{"formula": "RuMn", "sg": "Imma, #74", "xc": "r²SCAN", "average volume per atom [Å3/atom]": 13.8}
{"formula": "MoSr3O6", "sg": "C2/m, #12", "case": "external pressure of 20 GPa", "xc": "PBEsol+U", "strong-absorption onset (α = 10 μm⁻¹) [eV]": 3.381, "reflectance (589 nm) [%]": 17.34, "refractive index n (λ = 589 nm)": 2.427, "imaginary refractive index (589 nm)": 0.000, "refractive index n (λ = 193 nm)": 2.005, "imaginary refractive index (193 nm)": 0.248}
{"formula": "scandium niobate", "sg": "C2/c, #15", "lab value": "ScNbO4 (monoclinic wolframite-type, P2/c): band gap = 4.8 eV (powder, UV-vis diffuse reflectance)", "xc": "r²SCAN", "calculated direct band gap [eV]": 3.922}
{"formula": "NiCo4WSi9", "sg": "R3m, #160", "case": "under uniaxial strain of -3.6% in the [1-100] direction, other dimensions fixed", "xc": "HSE06", "calculated band gap [eV]": 0.00}
{"formula": "ordered PbCdS0.5Se1.5", "sg": "Cm, #8", "case": "external pressure of 3 GPa", "xc": "sX-LDA", "calculated band gap [eV]": 0.78}
{"formula": "GdCsS2", "sg": "R-3m, #166", "xc": "HSE06", "calculated band gap [eV]": 2.84}
{"formula": "LuTaN2", "sg": "P63/mmc", "xc": "WC", "calculated band gap [eV]": 0.00}
{"formula": "strontium zinc oxide", "sg": "R-3m, #166", "case": "ε_biax = -1% in the (10-10) plane", "xc": "r²SCAN", "effective mass of electrons [m0]": 0.55}
{"formula": "B4P2NSb", "sg": "P3m1", "xc": "rSCAN", "remark": "doubtful: it includes the strain energy of another functional's geometry", "ΔH_f [eV atom⁻¹]": 0.15}
{"formula": "BaSrZrTaO6", "sg": "P42/mmc", "xc": "SevenNet-0 (machine-learned potential)", "average volume per atom [Å3/atom]": 14.4}
{"formula": "In3NiAg12", "sg": "P4/mmm, #123", "case": "+1.2% strain applied along the [001] axis", "xc": "MACE-MPA-0 (machine-learned potential)", "E_strained − E_unstrained [meV atom⁻¹]": 0.236, "axial stress under uniaxial loading (tensile positive) [GPa]": 0.353}
{"formula": "Co8MoV", "sg": "P4/m, #83", "xc": "r2SCAN+SOC", "remark": "doubtful", "electronic DOS in a window of about ±0.2 eV centered on the Fermi energy [states/eV per atom]": 0.722, "largest on-site spin moment [μB]": 1.714, "magnitude of the largest atomic orbital magnetic moment [μB]": 0.067}
{"formula": "Na2CsOCl", "sg": "P4/mbm, #127", "xc": "PBEsol", "ρ_calc [g/cm^3]": 3.019, "average nearest-neighbor distance ⟨d_NN⟩ [Å]": 2.636, "lattice parameter a [Å]": 6.561, "cell length c [Å]": 5.886, "Na-site bond length averaged over the 2 nearest neighbours [Å]": 2.320}
{"formula": "OsZnPb2O6", "sg": "I4/m, #87", "xc": "LDA", "net spin moment [μB per atom]": 0.00}
{"formula": "VTaP2O10", "sg": "P4mm, #99", "case": "external pressure of 6 GPa", "xc": "DD-RSH-CAM", "strong-absorption onset (α = 10 μm⁻¹) [eV]": 4.867, "reflectance (589 nm) [%]": 10.28, "refractive index n (λ = 589 nm)": 1.944, "imaginary refractive index (589 nm)": 0.000, "refractive index n (λ = 193 nm)": 2.195, "imaginary refractive index (193 nm)": 0.838}
{"formula": "ordered CdS0.25Se0.5Te0.25", "sg": "R3m, #160", "xc": "HSE06", "calculated band gap [eV]": 0.83}